Calculated properties

Experimentally, YAg (Pm-3m) has a volume of 23.52 Å³/atom (diffraction).
Task: estimate the r²SCAN result for B2 YAg.
Answer: volume per atom 23.8 Å³ per atom

Task: estimate the r²SCAN result for Y3Ir2Si3 (space group Cmcm).
Answer: volume per atom 19.0 Å³ per atom

Q: What does r²SCAN give for Ni2TiSi (space group P63/mmc)?
A: The volume per atom is 12.3 Å³ per atom.

Task: estimate the r²SCAN result for CdIn4Sb4Se (space group R3m).
Answer: volume per atom 34.1 Å³ per atom

Experiment gives NbPt3 (P21/m) a volume of 15.35 Å³/atom (diffraction).
Q: What does r²SCAN give for D0a NbPt3?
A: The volume per atom is 15.7 Å³ per atom.

Q: What does r²SCAN+U+rVV10 give for Sc2V2O7 (space group C2/m)?
A: The volume per atom is 12.7 Å³ per atom.

Measurements on C4O2N10 (P212121) find a volume of 12.29 Å³/atom (100 K, diffraction).
Task: estimate the r²SCAN+rVV10 result for C4O2N10 (space group P212121).
Answer: volume per atom 11.9 Å³ per atom

In experiments on CaSn(BO3)2 (R-3), the volume is 10.96 Å³/atom (diffraction).
Task: estimate the HSE06 result for dolomite-type CaSn(BO3)2.
Answer: volume per atom 11.0 Å³ per atom

Task: estimate the r²SCAN result for Cu2InBSe4 (space group C2) (spin-paired calculation).
Answer: volume per atom 20.4 Å³ per atom

Q: What does r²SCAN give for Mg3WO6 (space group P21/c)?
A: The volume per atom is 10.2 Å³ per atom.

Q: What does HSE06+D3 give for Pd8SiSe15O40 (space group P1)?
A: The volume per atom is 14.2 Å³ per atom.

Q: What does r²SCAN give for Al4GeO8 (space group C2/m)?
A: The volume per atom is 9.9 Å³ per atom.

Task: estimate the r²SCAN result for Na3SmBr6 (space group R3).
Answer: volume per atom 31.4 Å³ per atom

Task: estimate the r²SCAN result for WMn3Ni12 (space group Im-3m).
Answer: volume per atom 11.3 Å³ per atom

Q: What does r²SCAN+rVV10 give for rucklidgeite (PbBi2Te4)?
A: The volume per atom is 34.8 Å³ per atom.

Task: estimate the r²SCANh result for AgIn2SbTe2 (space group I-4m2).
Answer: volume per atom 34.3 Å³ per atom

Q: What does r²SCAN give for CsIr2O6 (space group Fd-3m)?
A: The volume per atom is 14.4 Å³ per atom.

Task: estimate the r²SCAN result for CaZnOS (space group P63mc).
Answer: volume per atom 17.2 Å³ per atom

Q: What does r²SCAN+rVV10 give for Mn2CoB2 (space group Cmmm)?
A: The volume per atom is 9.1 Å³ per atom.

Q: What does r²SCAN+rVV10 give for ErHg2Pb (space group P4/mmm)?
A: The volume per atom is 23.9 Å³ per atom.

Measurements on Cd(C5H3O2N2)(N3) (P21/c) find a volume of 11.88 Å³/atom (293 K, diffraction).
Task: estimate the r²SCAN result for Cd(C5H3O2N2)(N3) (space group P21/c).
Answer: volume per atom 12.2 Å³ per atom

Q: What does r²SCAN give for Ba4CoRe2O12 (space group R-3m)?
A: The volume per atom is 13.7 Å³ per atom.

Q: What does r²SCAN give for Cu12Ga3Ge (space group Pmm2)?
A: The volume per atom is 12.2 Å³ per atom.

Task: estimate the r²SCAN result for TiFe14Ge (space group Cmmm).
Answer: volume per atom 12.0 Å³ per atom